With r2SCAN, we obtain for Ba₂AuSn₁₆ (space group Fd-3m) a modulus of rigidity of 16 GPa and a Young's modulus of elasticity of 43 GPa.
With r2SCAN, we obtain for CoPt₃ (space group Cmmm) a modulus of rigidity of 99 GPa and a Young's modulus of elasticity of 262 GPa.
With r2SCAN, we obtain for trigonal BaSi₂ (space group P-3m1) a modulus of rigidity of 42 GPa and a Young's modulus of elasticity of 100 GPa.
With r²SCAN+U+rVV10, we obtain for cubic HfV₂O₇ (space group Pa-3) a modulus of rigidity of 31 GPa and a Young's modulus of elasticity of 82 GPa. As measured, HfV2O7 (Pa-3) has a Young's modulus of 73 GPa (film, nanoindentation).
Calculations on Hf₄CN₃ (space group I4/mmm) with r2SCAN yield a modulus of rigidity of 185 GPa and a Young's modulus of elasticity of 453 GPa.
With r²SCAN+U, we obtain for pyrochlore Y₂Mn₂O₇ a modulus of rigidity of 121 GPa and a Young's modulus of elasticity of 303 GPa.
Calculations on CrVO₄ (space group Imma) with r²SCAN+U yield a modulus of rigidity of 86 GPa and a Young's modulus of elasticity of 216 GPa.
Calculations on TiTaNbO₄N₂ (space group P-1) with r2SCAN yield a modulus of rigidity of 122 GPa and a Young's modulus of elasticity of 316 GPa.
With PBEsol, we obtain for Ti₄P₃S (space group P-6m2) a modulus of rigidity of 84 GPa and a Young's modulus of elasticity of 211 GPa.
With r2SCAN, we obtain for CaRe2O8 (space group P213) a modulus of rigidity of 10 GPa and a Young's modulus of elasticity of 27 GPa.
Calculations on Sr₂HfNbO₆ (space group P2₁/c) with r²SCAN+rVV10 yield a modulus of rigidity of 71 GPa and a Young's modulus of elasticity of 187 GPa.
With r²SCAN+U, we obtain for Cu2ZnO4 (space group I41/amd) a modulus of rigidity of 40 GPa and a Young's modulus of elasticity of 106 GPa.
Calculations on Th₂Pa₂SnN₄Te (space group P4/mmm) with r2SCAN yield a modulus of rigidity of 45 GPa and a Young's modulus of elasticity of 117 GPa.
Calculations on NaSrMg (space group Imma) with r2SCAN yield a modulus of rigidity of 10 GPa and a Young's modulus of elasticity of 24 GPa.
Calculations on Be₁₆BC₇ (space group R3m) with r2SCAN yield a modulus of rigidity of 178 GPa and a Young's modulus of elasticity of 408 GPa.
With r²SCAN+rVV10, we obtain for LiAsSeS (space group Cc) a modulus of rigidity of 18 GPa and a Young's modulus of elasticity of 44 GPa.